Simulation summary

tetragonal KMgSb (P4/nmm) was studied in DFT-PBEsol, where its highest Γ-point phonon frequency of the simulation cell equals 266.0 1/cm.
Within vdW-DF-C09, Si2Se (Cmcm) (at 2 GPa) is found to have a lowest zone-center optical phonon frequency (negative if imaginary) of 41.77 1/cm.
Within r2SCAN+SOC, tetragonal YTiAl (P4/nmm) is found to have a ΔEf of -0.27 eV per atom.
Within DFT-PBEsol, Y2GaSi2 (P4/mbm) (remark: doubtful: the k-mesh, or the interpolation on it, may be too coarse) is found to have a N(E) within ~0.2 eV of EF of 0.364 states/eV per atom.
cubic Be₅Zn (F4̄3m) was studied in DFT-HSE06, where its atomic volume equals 9.1 Å^3/atom.
Within DFT-r2SCAN, cubic RuNiCuGa (F4̄3m) is found to have a lowest zone-center optical phonon frequency (negative if imaginary) of 185.4 1/cm, a λ of 0.294 and an electron MFP at 300 K of 5.797 nm.
perovskite KZnF₃ (at 20 GPa) was studied in HSE06+BSE, where its binding energy of the lowest zero-momentum exciton equals 1.874 eV, its optical gap (lowest bright exciton) equals 8.411 eV and its index of refraction at 589 nm (excitons included) equals 1.568. Experimentally, KZnF3 (Pm-3m) at ambient pressure has a refractive index of 1.53 (at 589 nm).
tetragonal WPtRh (I4mm) was studied in vdW-DF3-opt1, where its theoretical Eg equals 0.00 eV.
Within optB86b-vdW, tetragonal Li₂BaAsP (I4mm) (remark: doubtful: the gap is so narrow that the bands may be inverted) is found to have an electron band mass of 0.39 m₀.
tetragonal Ga₂Se₂Te (I4₁md) (-1.5% (110) biaxial strain) was studied in r2SCANh, where its theoretical minimum direct band gap equals 2.675 eV, its strain energy equals 1.993 meV atom⁻¹ and its average in-plane stress (tensile positive) equals -0.751 GPa.
cubic Ta₂CrFe (Fm3̄m) was studied in DFT-r2SCAN, where its lattice parameter along the a axis equals 6.107 Å, its crystal density equals 13.70 g/cm^3 and its mean nearest-neighbour distance equals 2.644 Å.
tetragonal Y₂TiMoO₈ (I4̄) was studied in DFT-HSE06, where its lowest zone-center optical phonon frequency (negative if imaginary) equals 103.1 1/cm.
cubic MgScIrPb (F4̄3m) was studied in DFT-PBEsol, where its elastic modulus C11 equals 104.1 GPa, its elastic modulus C12 equals 114.8 GPa and its elastic modulus C44 equals 53.88 GPa.
Within AM05, tetragonal Y₄AsS₃ (I4/mmm) is found to have a N(E) within ~0.2 eV of EF of 0.395 states/eV per atom.
Within DFT-r2SCAN, tetragonal Sr₂PbO₄ (I4/mmm) (lattice parameters set to Sr₂GeO₄ values) is found to have a theoretical minimum direct band gap of 3.920 eV. In experiments on Sr2PbO4 (Pbam), the optical gap is 1.75 eV (roughly, at room temperature, by diffuse reflectance, on a powder).
tetragonal ordered CuIn₀.₅Ga₀.₅S₂ (I4̄) (+0.75% strain applied along the [110] axis) was studied in PET-OMAD-S (machine-learned potential), where its lowest zone-center optical phonon frequency (negative if imaginary) equals 67.85 1/cm.
HfNbN2 (Pmmn) was studied in DFT-r2SCAN, where its N(E) within ~0.2 eV of EF equals 0.309 states/eV per atom.
Within DFT-PBEsol, trigonal ordered LiNbSe₁.₅S₀.₅ (P3m1) is found to have a hole effective mass (harmonic mean over directions) of 0.655 m₀, a shear modulus (VRH average) of 53.59 GPa, an aggregate Young's modulus Y (VRH) of 130.3 GPa, an elastic modulus C11 of 171.9 GPa and an elastic modulus C12 of 44.43 GPa.
Within DFT-r2SCAN, chalcopyrite CuGaTe₂ (I4̄2d) (+2% strain applied along the [100] axis) (remark: without LO-TO splitting) is found to have a maximum zone-center phonon frequency (no LO-TO splitting) of 203 1/cm.
V2Mn3Si (R-3m) was studied in SevenNet-l3i5 (machine-learned potential), where its ΔEf equals -0.38 eV per atom.
In3Al2P4Sb (R3m) was studied in PET-MAD-S 1.6 (machine-learned potential), where its shear modulus (VRH average) equals 30.50 GPa, its aggregate Young's modulus Y (VRH) equals 78.97 GPa, its elastic modulus C11 equals 109.3 GPa, its elastic modulus C12 equals 42.90 GPa, its elastic modulus C13 equals 37.56 GPa and its elastic modulus C33 equals 121.6 GPa.
monoclinic Sr₂AgAuO₄ (C2/m) ((100)-plane biaxial strain: +1%, cell clamped out of plane) was studied in TASK, where its theoretical Eg equals 1.22 eV.
Within DFT-PBEsol, Ca6InGaO2 (Fm-3m) (at 4 GPa) is found to have an atomic volume of 20.4 Å^3/atom.
monoclinic Fr₂Li₃I₅ (C2/m) was studied in DFT-PBEsol, where its hole effective mass (harmonic mean over directions) equals 0.831 m₀.